{"formula": "NiMnO(PO4)", "sg": "C2/c", "xc": "r²SCAN+U", "largest atomic moment [μB]": 3.41, "magnetisation [T]": 0.27, "lead of parallel spins over the best other order [meV per magnetic atom]": -9}
{"formula": "iron(III) oxide", "sg": "P1", "xc": "r²SCAN+U", "density [g/cm³]": 4.82, "energy above competing phases [meV/atom]": 102, "observed": "Fe2O3 (haematite, R-3c): density = 5.2 g/cm³"}
{"formula": "KMn2O4", "sg": "C2/m", "xc": "PBE", "energy of formation [eV/atom]": -1.7}
{"formula": "Zr3NbO8", "sg": "I-42m", "xc": "r2SCAN", "largest atomic moment [μB]": 0.45, "magnetisation [T]": 0.00, "lead of parallel spins over the best other order [meV per magnetic atom]": -4}
{"formula": "Ni3RhO6", "sg": "R3", "xc": "r2SCAN", "largest atomic moment [μB]": 1.19, "magnetisation [T]": 0.37, "size of the spin polarisation at Fermi level [%]": 100, "lead of parallel spins over the best other order [meV per magnetic atom]": 40}
{"formula": "Ta2NCl2", "sg": "P-3m1", "xc": "PBE", "density [g/cm³]": 7.71, "cohesive energy [eV/atom]": 5.76, "states at Fermi level [per eV per atom]": 0.60}
{"formula": "LiFeO2", "sg": "Cccm", "xc": "r2SCAN", "theoretical least direct gap [eV]": 1.41}
{"formula": "Mg2MnWO6", "sg": "R3", "case": "transition: Néel", "xc": "r²SCAN+U fit to orders", "mean-field Néel temperature by the fit to orders [K]": 7, "Curie-Weiss temperature by the fit to orders [K]": -13, "magnon bandwidth by the fit to orders [meV]": 1, "magnon speed by the fit to orders [km/s]": 0.7}
{"formula": "MgRh6As4", "sg": "P-6m2", "xc": "r2SCAN", "volume [Å³/atom]": 16, "observed": "volume = 15.03 Å³/atom (diffraction)"}
{"formula": "Rb2CuRhBr6", "sg": "Fm-3m", "xc": "HSEsol", "net moment [μB/atom]": 0.0}
{"formula": "Rh2VSi", "sg": "I4/mmm", "xc": "PBE", "largest atomic moment [μB]": 0.89, "magnetisation [T]": 0.24, "size of the spin polarisation at Fermi level [%]": 75, "lead of parallel spins over the best other order [meV per magnetic atom]": 9.8}
{"formula": "technetium trioxide", "sg": "P6/mmm", "xc": "r2SCAN", "remark": "the magnetic order is undecided", "largest atomic moment [μB]": 0.22, "magnetisation [T]": 0.10, "size of the spin polarisation at Fermi level [%]": 71, "lead of parallel spins over the best other order [meV per magnetic atom]": 3}
{"formula": "BiSnI2", "sg": "R-3m", "xc": "HSE06", "theoretical band gap [eV]": 0.6}
{"formula": "EuAuGe", "sg": "Imm2", "xc": "r²SCAN+U, with Eu²⁺ and U = 5 eV", "band gap with the 4f electrons by r2SCAN+U [eV]": 0.00}
{"formula": "Ag3F", "sg": "R-3m", "case": "no spin", "xc": "r2SCAN", "energy of formation [eV/atom]": -0.6}
{"formula": "Ba4P2Te", "sg": "R-3m", "xc": "r²SCAN+rVV10", "density [g/cm³]": 4.50, "energy above competing phases [meV/atom]": 41, "cohesive energy [eV/atom]": 4.11}
{"formula": "CuHgInI6", "sg": "C2", "xc": "r²SCAN+rVV10", "volume [Å³/atom]": 43}
{"formula": "YMnCo4", "sg": "P-6m2", "xc": "r2SCAN", "energy of formation [eV/atom]": -0.1}
{"formula": "UCo3B2", "sg": "P6/mmm", "xc": "PBE", "largest atomic moment [μB]": 1.29, "magnetisation [T]": 0.27, "size of the spin polarisation at Fermi level [%]": 56, "lead of parallel spins over the best other order [meV per magnetic atom]": 11}
{"formula": "K3NdIr2O9", "sg": "P63/mmc", "xc": "r2SCAN", "volume [Å³/atom]": 16}
{"formula": "AcCdInO4", "sg": "Pnma", "xc": "r2SCAN", "energy of formation [eV/atom]": -2.3}
{"formula": "Eu3PbN", "sg": "Pm-3m", "xc": "r²SCAN+rVV10", "volume [Å³/atom]": 25}
{"formula": "Li3SCl", "sg": "Pmc21", "xc": "r2SCAN", "theoretical band gap [eV]": 4.4}
{"formula": "VMnSb", "sg": "P4/nmm", "xc": "r2SCAN", "density [g/cm³]": 7.14, "energy above competing phases [meV/atom]": 62, "cohesive energy [eV/atom]": 3.67, "states at Fermi level [per eV per atom]": 0.72}